Computed values

Formula, Space group, Case, Theory, Remark, Result, observed
F8PdZr, P21/c, -, r²SCAN+rVV10, -, magnetic moment per atom 0.00 Bohr magnetons per atom, -
Pd7Te (111), Fm-3m, -, r2SCAN, -, surface formation energy 1.16 J/m2, -
Cu5O4, Pmmm, -, r²SCAN+U, -, formation energy from the elements -0.69 eV atom⁻¹, -
Bi2MoO5, Cmmm, -, r²SCAN+rVV10, -, magnetic moment per atom 0.00 Bohr magnetons per atom, -
AlCu3Ga4N4V12, R3, -, r2SCAN, -, bulk modulus B0 222 GPa, -
IrO6Rb2Th, Fm-3m, -, r2SCAN, -, formation energy from the elements -2.11 eV atom⁻¹, -
Mg2CoSe3, Imm2, -, r²SCAN+rVV10, -, volumetric mass density 3.90 g/cm3; decomposition energy (negative if stable) 63 meV per atom; cohesive energy (E_coh) 3.81 eV atom⁻¹, -
Br4HgNa2Zn (213), I-42m, -, r2SCAN, perhaps lowered by a distortion, surface formation energy 0.09 J/m2, -
S3ScTm, R3c, -, r2SCAN, -, formation energy from the elements -2.27 eV atom⁻¹, -
Co2O5Sb2, P41212, -, r²SCAN+U+rVV10, -, formation energy from the elements -1.31 eV atom⁻¹, -
Lu2Fe3Ru, P63/mmc, (10-10) surface, r2SCAN, -, work function Φ 3.17 eV, -
CoGeSn, P21, -, r2SCAN, -, volumetric mass density 6.66 g/cm3; decomposition energy (negative if stable) 90 meV per atom; cohesive energy (E_coh) 3.94 eV atom⁻¹; total DOS at the Fermi energy 0.14 per eV per atom, -
CS3Sc4, C2/m, -, r2SCAN, -, volumetric mass density 3.61 g/cm3; decomposition energy (negative if stable) -7 meV per atom; total DOS at the Fermi energy 0.34 per eV per atom, -
Cu3S5Ti2Tl, P21/m, -, PBEsol, -, volumetric mass density 5.90 g/cm3; decomposition energy (negative if stable) 111 meV per atom; total DOS at the Fermi energy 0.39 per eV per atom, -
Pd2Si2TiV, Pmn21, -, r2SCAN, -, volumetric mass density 7.06 g/cm3; cohesive energy (E_coh) 5.19 eV atom⁻¹; total DOS at the Fermi energy 0.212 per eV per atom, -
Fe4KN4, Cmmm, -, r2SCAN, -, volumetric mass density 3.71 g/cm3; cohesive energy (E_coh) 4.34 eV atom⁻¹; total DOS at the Fermi energy 0.359 per eV per atom, -
AsBO3Se, P-1, -, r²SCAN+rVV10, -, formation energy from the elements -1.58 eV atom⁻¹, -
O6RuTi2, P42/mnm, -, r²SCAN+U, -, site magnetic moment (max.) 1.11 μB; magnetization 0.00 T; magnetic energy difference ΔE = E_other − EFM (lowest-energy other order) -13 meV per magnetic atom, -
BiLiMg3Te2, Pmn21, -, r²SCAN+rVV10, -, computed bandgap energy 1.48 eV, -
Ba2C3, Cmce, -, r2SCAN, -, volume per atom 23.2 Å^3/atom, -
FeB2, Pmmn, -, r2SCAN, -, volume per atom 7.6 Å^3/atom, FeB2 (P6/mmm): volume 8.12 Å³/atom (diffraction)
paramontroseite O2V, -, -, r2SCAN, -, bulk modulus B0 89 GPa, "O2V (monoclinic M1, P21/c): bulk modulus 213 GPa (300 K, high-pressure powder XRD)"
O5Sb2Sn2, Cmc21, -, r²SCAN+rVV10, -, volume per atom 15.3 Å^3/atom, -
Co6Sb7Sc2V5, I-4m2, -, PBEsol, -, volume per atom 17.0 Å^3/atom, -